compound & space group & case & theory & volume per atom [Å^3/atom] & lab value \\
\hline
AgPd6AuSn4 & C2/m & +2% biaxial strain in the (001) plane & PBEsol & 17 & - \\
MnPtPdNi & Pmmm & - & PBEsol & 13 & - \\
phenacite-type trigermanium tetranitride & - & +3.6% uniaxial strain parallel to [1$\bar{1}$00] & MACE-MPA-0+D3(BJ) (machine-learned potential) & 13 & - \\
AuZn2SbO4 & P2/m & - & RPBE & 15 & - \\
orthorhombic ScB$_{3}$N$_{4}$ & Imm2 & - & PBE+D3(BJ) & 10 & - \\
Ba2CaWO6 & I4/m & - & LDA & 14 & volume = 14.76 Å³/atom (diffraction) \\
rhombohedral Zr$_{5}$SiN$_{8}$ & R$\bar{3}$m & - & PET-MAD-S 1.6 (machine-learned potential) & 13 & - \\
tetragonal CuPt & P4/mmm & - & r2SCAN & 13 & - \\